{"formula": "ordered W0.5Mo0.5S2", "sg": "P-6m2, no. 187", "xc": "vdW-DF-C09", "calculated widest gap near the Fermi level [eV]": 0.869, "calculated gap between filled and empty levels [eV]": 0.869, "measured": "W0.5Mo0.5S2 (alloy, P63/mmc): band gap = 1.4 eV (photoluminescence at ambient conditions)"}
{"formula": "NbTiSi4", "sg": "Amm2, no. 38", "xc": "PBE", "remark": "doubtful: it includes the strain energy of another functional's geometry", "formation energy [eV/atom]": -0.46}
{"formula": "ordered Hg0.8Zn0.2Te", "sg": "R3m, no. 160", "xc": "Stillinger-Weber (force field)", "volume [Å³/atom]": 32.5}
{"formula": "Ga2NAs", "sg": "R3m", "xc": "PBEsol", "density of states within about 0.2 eV of the Fermi level [states/eV per atom]": 0.199}